Simulation summary

Calculations on vanadium substituting for Mo (site 1 of 3) in Mo$_6$WC$_7$ (space group No. 187) (16.7% V doping) with DFT (PBEsol) yield an average DOS within approximately ±0.4 eV of the Fermi level of 0.317 states/eV per atom.

Calculations on a (100) slab of Ag$_2$S (space group No. 63) (4.6 Å thin film) with DFT (PBEsol) yield an ionization potential of 5.60 eV.

Calculations on a (11$\bar{2}$0) slab of AlInAsSb (space group No. 160) (6.5 Å thin film) with DFT (PBE) yield an ionization potential of 4.92 eV.

Calculations on Fe$_2$BaPAs (space group No. 107) with PET-OMat-S (machine-learned potential) (remark: without LO-TO splitting) yield a top zone-centre optical mode of 398 cm-1.

Calculations on a (110) slab of CoFeB (space group No. 69) (5.4 Å thin film) with PET-OMat-S (machine-learned potential) yield a surface energy of 2.67 J m-2.

With MACE-MPA-0 (machine-learned potential), we obtain for InScGe$_2$O$_7$ (space group No. 5) a bulk elastic modulus of 134 GPa.

With DFT (PBE), we obtain for SnSiO$_4$ (space group No. 150) a cell volume per atom of 19.9 Å^3/atom.

Calculations on a (100) slab of MoWGe$_2$Si$_2$ (space group No. 12) (16.2 Å thin film) with BLYP yield an electron work function of 4.05 eV.

With DFT (PBEsol), we obtain for SnPb3Se2S2 (space group Pmm2) a formation energy per atom of -0.51 eV atom⁻¹.

With DFT (PBE), we obtain for Ag (space group No. 12) a minimum nearest-neighbour distance of 2.909 Å.

With DFT (PBE), we obtain for a (10$\bar{1}$0) slab of FeBC (space group No. 186) (4.7 Å thin film) (remark: doubtful: the cells may differ in a second way, such as a distortion that only some of them made, so their differences needn't come from the stated change) an electron work function of 4.68 eV.

With DFT (PBE), we obtain for PtCo2NiAl4 (space group P4/mmm) an a-axis lattice constant of 2.834 Å, a c lattice constant of 12.45 Å, a theoretical density of 7.964 g/cm^3, a ⟨d$_{NN}$⟩ of 2.509 Å and an average bond length from Pt to its 14 closest atoms of 2.819 Å.

With hybrid DFT (HSE06), we obtain for a (001) film of RbF (about 11 Å thick, with K for the outermost Rb) an ionization potential of 7.63 eV.

Calculations on R8 Ge (space group No. 148) with DFT (PBE) yield an average DOS within approximately ±0.4 eV of the Fermi level of 0.159 states/eV per atom.

Calculations on an atomically thin sheet of Cr$_2$Se$_2$Te (space group No. 160) (3L) with rev-vdW-DF2 yield a computed VBM–CBM gap of 0.00 eV.

Experiment gives bulk GaInO3 (β-Ga2O3 type, C2/m) a band gap of 3.3 eV (approximate). Calculations on a (0001) slab of GaInO$_3$ (space group No. 148) (4.8 Å thin film) with DFT (PBEsol) yield a computed VBM–CBM gap of 1.25 eV.

With DFT (LDA), we obtain for P substituting for C (site 2 of 2) in 4H-SiC (space group P63mc) (1 in 16) (remark: doubtful: it includes the strain energy of another functional's geometry) a substitutional energy of 2.72 eV.

With DFT (PBE), we obtain for a (010) slab of NbTaAsP (space group No. 44) (5.2 Å thin film) an average DOS within approximately ±0.2 eV of the Fermi level of 0.990 states/eV per atom.

With DFT (r2SCAN), we obtain for SnMg$_2$GeO$_4$ (space group No. 6) (remark: doubtful: it includes the strain energy of another functional's geometry) a formation energy referenced to the P21/m phases of MgSnO$_2$ and MgGeO$_2$ of 19.11 meV/atom.

With rev-vdW-DF2, we obtain for an atomically thin sheet of GeAsSe (space group No. 52) (2L) an ionization potential of 5.75 eV.

With DFT (PBE), we obtain for a (100) slab of Al$_5$NP$_4$ (space group No. 44) (7.5 Å thin film) an E$_{vac}$ − E$_{CBM}$ of 4.14 eV.

Calculations on the (110) surface of Ni2ZnCu (space group Fm-3m) (4.0 Å film) with WC (remark: doubtful: it includes the strain energy of another functional's geometry) yield a surface energy of 1.87 J m-2.

Calculations on a neutral K vacancy in KLaTi2O6 (space group Amm2) (40-atom cell) with DFT (PBEsol) yield an average nearest-neighbor outward relaxation at the defect site of 0.033 Å and a displacement d$_{max}$ of the most displaced host atom of 0.067 Å.

Calculations on Bi$_5$SbTe$_9$ (space group No. 8) with PET-OMat-S+D3(BJ) (machine-learned potential) yield a cell volume per atom of 33.6 Å^3/atom.

Calculations on I substituting for Se in Hf2ZrS5Se (space group P3m1) (1 in 4) with DFT (LDA) (remark: doubtful: it includes the strain energy of another functional's geometry) yield a substitutional energy of -0.03 eV.

Calculations on Zn$_2$Mg$_6$Te$_7$Se (space group No. 44) with PET-OMAD-S (machine-learned potential) yield a maximum phonon frequency at Γ (simulation cell) of 283.4 cm-1.

With rev-vdW-DF2, we obtain for V$_2$Sn$_3$O$_8$ (space group No. 5) a mean layer spacing of 6.699 Å.

In the lab, C (P63/mmc) shows a = 2.52, c = 4.12 Å (diffraction). Calculations on lonsdaleite (C) with DFT (PBEsol) yield an a-axis lattice constant of 2.499 Å and a c lattice constant of 4.160 Å.

With SevenNet-0 (machine-learned potential), we obtain for a (11$\bar{2}$0) slab of NiAs$_2$O$_6$ (space group No. 162) (4.9 Å thin film) a surface energy of 0.88 J m-2.

Measurements on BP (F-43m) find a smallest direct gap of 4.25 eV (film, photo- and electroreflectance). With PBE+D4, we obtain for a (11$\bar{2}$0) slab of wurtzite BP (8.0 Å thin film) a computed lowest direct band-gap energy E$_{dir}$ of 1.693 eV.

Calculations on Cd$_2$SeS (space group No. 8) with Stillinger-Weber (force field) yield a cell volume per atom of 26.2 Å^3/atom.

With MACE-MPA-0 (machine-learned potential), we obtain for Ru$_9$Nb$_2$Ta (space group No. 164) an elastic modulus C$_{44}$ of 93.54 GPa.